{"formula": "monoclinic Cd1 Ge3 Li6 S4 Se4 Te2", "sg": "C2", "xc": "HSE06", "calculated Eg (direct) [eV]": 2.76, "calculated band gap in the presence of spin-orbit coupling [eV]": 2.60}
{"formula": "YMg3(AsO4)(SO4)3", "sg": "P-4m2", "xc": "r2SCAN", "B0 [GPa]": 108}
{"formula": "triclinic Cd7 Cu1 In1 Mg23 O32", "sg": "P1", "xc": "r2SCANh", "calculated band gap in the presence of spin-orbit coupling [eV]": 1.50, "calculated density [g cm⁻³]": 4.13, "signed distance to the hull of all other phases (positive above) [meV per atom]": 128}
{"formula": "TlAg3F6", "sg": "P21/c", "xc": "HSE06", "calculated Eg (direct) [eV]": 1.80}
{"formula": "Er6Cu2Al", "sg": "Immm", "case": "(013) surface", "xc": "r2SCAN", "surface energy γ [J/m²]": 1.30}
{"formula": "rhombohedral rubidium yttrium selenide RbYSe2", "sg": "R-3m", "xc": "r2SCAN", "calculated density [g cm⁻³]": 4.49, "signed distance to the hull of all other phases (positive above) [meV per atom]": -160, "cohesive energy [eV/atom]": 4.52}
{"formula": "La4Sc4PS10Cl", "sg": "P1", "xc": "r2SCAN", "B0 [GPa]": 75}
{"formula": "tetragonal lithium copper vanadium sulfide Li2CuVS4", "sg": "I-42m", "xc": "r2SCAN", "calculated electronic band gap [eV]": 0.52}
{"formula": "rhombohedral nickel oxide Ni5O8", "sg": "R-3m", "case": "element: O, face: (0 0 1)", "xc": "r2SCAN+U", "surface oxygen vacancy formation energy [eV]": 0.92}
{"formula": "tetragonal B2 Mg1 S4", "sg": "P42/m", "xc": "r2SCAN+rVV10", "calculated density [g cm⁻³]": 1.80, "signed distance to the hull of all other phases (positive above) [meV per atom]": 141, "cohesive energy [eV/atom]": 4.49}
{"formula": "Li3Mg2Cr3Si4O16", "sg": "C2/m", "xc": "r2SCAN+U", "calculated Eg (direct) [eV]": 2.53}
{"formula": "tetragonal magnesium mercury sulfide Mg38HgS39", "sg": "P4", "case": "interstitial Cu atom", "xc": "r2SCAN", "Cu binding energy (one added atom) [eV]": 0.28, "partial atomic volume of a single added Cu atom [Å3]": -10.1, "change in total magnetization of the cell upon insertion of one Cu atom [μB]": 1}
{"formula": "trigonal Al2 Ge2 O8 Sr1", "sg": "P-3", "xc": "HSE06", "net magnetic moment μ [μB per atom]": 0.00}
{"formula": "CuVMo3S8", "sg": "Pnma", "xc": "HSE06", "calculated electronic band gap [eV]": 1.04}
{"formula": "tetragonal Be1 Cu5 Ge2 Hg2 Te10", "sg": "I-42m", "xc": "r2SCAN", "calculated density [g cm⁻³]": 6.45, "signed distance to the hull of all other phases (positive above) [meV per atom]": 30, "cohesive energy [eV/atom]": 2.88, "total DOS at the Fermi energy [per eV per atom]": 0.21}
{"formula": "Ti2Nb4Cd4Al2C3", "sg": "P-3m1", "xc": "r2SCAN+rVV10", "formation energy [eV/atom]": -0.53}
{"formula": "monoclinic Co3RuPd2 intermetallic", "sg": "P21/m", "xc": "r2SCAN", "largest atomic magnetic moment [μB]": 2.13, "magnetization [T]": 1.05, "unsigned degree of spin polarisation at EF [%]": 27, "energy gain of the FM state over the most stable alternative spin configuration [meV per magnetic atom]": 6}
{"formula": "monoclinic lithium niobium oxide LiNb3O8", "sg": "P21/c", "xc": "r2SCAN", "calculated density [g cm⁻³]": 4.99, "signed distance to the hull of all other phases (positive above) [meV per atom]": -14, "cohesive energy [eV/atom]": 6.50}
{"formula": "rhombohedral Sb1 Sn4 Te2", "sg": "R3m", "xc": "r2SCAN", "B0 [GPa]": 29}
{"formula": "monoclinic In16 S15 Se8 Sn1", "sg": "Cm", "xc": "HSEsol", "formation energy [eV/atom]": -0.57}
{"formula": "Ta36InSi17C18", "sg": "Cm", "case": "(100) surface", "xc": "r2SCAN", "surface energy γ [J/m²]": 1.91}
{"formula": "monoclinic Cd3 O2 S1", "sg": "Cc", "xc": "r2SCAN", "V/N [Å3/atom]": 18.8}
{"formula": "hexagonal ReB2", "xc": "r2SCAN", "V/N [Å3/atom]": 9.1, "experiment": "volume 9.08 Å³/atom (diffraction)"}
{"formula": "monoclinic Ge2 O7 Rb2 Si1", "sg": "P21", "xc": "r2SCAN+rVV10", "shear modulus μ [GPa]": 34, "Young modulus [GPa]": 86}
{"formula": "orthorhombic P2 S1 Se1 Si2 Ta1", "sg": "Pnma", "xc": "r2SCAN", "formation energy [eV/atom]": -0.55}
{"formula": "monoclinic Al5 As9 Ga3 Ge6 Si1", "sg": "Cm", "xc": "r2SCAN", "V/N [Å3/atom]": 22.8}
{"formula": "cubic thallium molybdenum oxide Tl6Mo2O9", "sg": "Fm-3m", "xc": "r2SCAN", "calculated density [g cm⁻³]": 6.98, "signed distance to the hull of all other phases (positive above) [meV per atom]": 85, "cohesive energy [eV/atom]": 4.31}
{"formula": "orthorhombic lithium niobium nitride LiNbN2", "sg": "Pnma", "xc": "HSE06", "calculated electronic band gap [eV]": 1.92}
{"formula": "tetragonal sodium aluminum silicide NaAlSi", "sg": "P4/nmm", "xc": "r2SCAN", "V/N [Å3/atom]": 20.6, "experiment": "volume 21.03 Å³/atom (diffraction)"}
{"formula": "hexagonal La2CuGa3 intermetallic", "sg": "P-6m2", "case": "(10-12) face", "xc": "r2SCAN", "surface energy γ [J/m²]": 0.97}
{"formula": "tetragonal scandium ruthenium silicide ScRu2Si2", "sg": "I4/mmm", "xc": "r2SCAN", "calculated density [g cm⁻³]": 6.43, "signed distance to the hull of all other phases (positive above) [meV per atom]": 26, "cohesive energy [eV/atom]": 6.04, "total DOS at the Fermi energy [per eV per atom]": 0.48}
{"formula": "tetragonal lithium nickel vanadium oxide LiNiVO4", "sg": "P4122", "xc": "r2SCAN+U", "calculated density [g cm⁻³]": 4.36, "signed distance to the hull of all other phases (positive above) [meV per atom]": -7, "experiment": "LiNiVO4 (spinel, Fd-3m): density 4.328 g/cm³ (X-ray density)"}